Simulation summary

We ran r2SCAN+rVV10//rev-vdW-DF2 on the reaction Ir(MeCp)(chd)* → Ir(chd)* + (MeCp)* on Ir(211) precovered with 7.7 NH per nm² (1.82 nm² cell, chd: 1,3-cyclohexadiene) (remark: the same calculation in rev-vdW-DF2 missed its lab check on clean surfaces' barriers; the barrier may be far too high, as the path may not begin at the reactant's lowest pose) and found that its E_TS relative to the gas-phase reactant is -1.81 eV.

When C2 Si1 Ti3 [#194] is calculated with r2SCAN meta-GGA, the length of lattice vector a is 3.070 angstrom and the lattice constant c is 17.682 angstrom. In experiments on it, a = 3.066 Å (powder, X-ray diffraction).

We ran LAK on r2SCAN geometries on an O atom (bonded to 1 In and 2 Ga at 1.91 to 2.15 Å) in amorphous In-Ga oxide (In:Ga = 1:2) (defect-free, quenched sample 5) (remark: such values missed their lab check; a learned potential made the glass) and found that its ¹⁷O QCC (C_Q) is 3.24 MHz.

We ran dielectric-dependent r2SCAN hybrid on r2SCAN geometries on interstitial Ge at the 30° Shockley partial in Si [Fd-3m] (Burgers vector 1/6⟨112⟩, line along ⟨110⟩, glide plane (111), core structure: glide set, with its core atoms paired along the line, one defect per 15.4 Å of line) (remark: the same calculation in r2SCAN missed its lab check) and found that its E_b to the dislocation (E_b > 0 attractive), E_F at midgap, q_core = 0, q_bulk = +2 is 1.73 eV.

We ran r2SCAN+rVV10//rev-vdW-DF2 on the reaction SiH3N(CH3)2* → N(CH3)2* + SiH3* on Ru/Si-terminated CsCl-type RuSi(110) precovered with 12.3 O per nm² (0.97 nm² cell) (remark: the same calculation in rev-vdW-DF2 missed its lab check on clean surfaces' barriers; the surface itself rearranges; counts from the reactant's rearranged layer; the top may be too high, as its layer is in a higher form than the reactant's; the search may have missed a lower arrangement of the layer; may include a further rebuilding of the surface; it binds differently on the clean surface) and found that its transition-state destabilisation relative to the clean surface, both energies referenced to the gas (positive = less stable) is 2.94 eV.

We ran ωB97M-V//r2SCAN+rVV10 on the ligand transfer F* + SiCl2(CH3)2 → Cl* + SiFCl(CH3)2, which hands Cl to a top Ga atom (originally bonded to 6 F) on GaF₃(011̄2) (6-fold coordinated site) (surface area of 2.01 nm² per cell) (remark: not checked against measurements) and found that its initial-state adsorption energy E_ads (negative values indicate binding) is -1.06 eV, its ΔE_r from isolated reactants to desorbed products is -0.71 eV, its energy change from the separated reactants to the products as adsorbed, desorption not included is -1.97 eV and its desorption energy of the product molecule is 1.25 eV.

We ran B3LYP-D4/C-PCM on the third transition state in the aqueous cleavage of the Ga-O bond of Ga(OH)2(H2O)-OSi(OH)3 (a cluster model of a silicate of Ga) by H2O2 (keeping its O-O bond) (3 further explicit waters, etchant at 1 mol/L, a path on which the metal first binds the new group; at this point: 2 H transfers) and found that its Ga-O bond distance (bond to the leaving group) is 1.934 angstrom and its unsigned wavenumber of the imaginary mode is 560 cm⁻¹.

We ran LAK on r2SCAN geometries on an O atom (bonded to 3 In and 1 Zn; 3.20 Å from the defect) at an O vacancy (charge 0; the missing O was bonded to 3 In; nearest metals In at 1.7 Å, In at 2.3 Å, In at 2.5 Å, In at 3.0 Å and In at 3.2 Å) in amorphous In-Zn-O with In:Zn = 2:1 (remark: such values missed their lab check; a learned potential made the glass; the structure isn't a minimum in HSE06) and found that its ¹⁷O QCC (C_Q) is -2.03 MHz.

We ran HSE06 hybrid DFT on Cr on In's site in InAl3As4 [P-43m] (an ordered alloy, with the pure elements as reservoirs) (remark: a hybrid suits this metal reservoir poorly; not checked against measurements) and found that its midgap formation energy is 1.10 eV, its favored charge state for the Fermi level at the gap center is -1 e, its formation energy (charge +1, Fermi level at VBM) is 1.03 eV, its formation energy (charge 0, Fermi level at VBM) is 1.23 eV, its formation energy (charge -1, Fermi level at VBM) is 2.17 eV and its formation energy (charge -2, Fermi level at VBM) is 4.13 eV.

When C(As)-Ga(As) in As1 Ga1 (charge state +1) is calculated with r2SCAN meta-GGA (remark: the ground state's spin is unsure), the atoms-in-molecules (AIM) charge of one gallium atom 1.1 Å from the defect's center is 0.64 e, the atoms-in-molecules (AIM) charge of one gallium atom 2.0 Å from the defect's center is 0.03 e, the Ga Bader charge (mean of 2 atoms, 2.9 Å from defect centre) is 0.82 e, the As Bader charge (mean of 2 atoms, 3.3 Å from defect centre) is -0.64 e, the Ga Bader charge (mean of 2 atoms, 3.3 Å from defect centre) is 0.50 e and the atoms-in-molecules (AIM) charge of one gallium atom 3.8 Å from the defect's center is 0.82 e.

We ran r2SCAN meta-GGA on an In atom (bonded to 5 O; 3.09 Å from the defect) at interstitial H (charge +1; as a hydroxyl; nearest metals Zn at 2.4 Å, In at 2.5 Å, Zn at 2.5 Å, In at 2.6 Å and Zn at 3.0 Å) in amorphous In-Zn oxide (In:Zn = 1:3) (remark: not checked against measurements; a learned potential made the glass; without the cell's charged background, about 0.2 eV higher per unit of positive charge; with the core hole its sign may differ) and found that its In 1s binding energy shift in the initial-state approximation, relative to the In mean in the pristine film is 0.03 eV and its defect-induced initial-state shift in the In 1s binding energy of the same atom is 0.03 eV.

We ran r2SCAN+rVV10 on the removal of one surface atom as SiF4(g) on initially unpassivated 4H-SiC(112̄0) with 14.9 nm⁻² adsorbed F (surface area of 1.07 nm² per cell) (remark: not checked against measurements; a rebuilt layer, which a real surface needn't reach; an upper bound) and found that its minimum removal energy over the sites sampled, any ligands coming from the surface is 2.00 eV.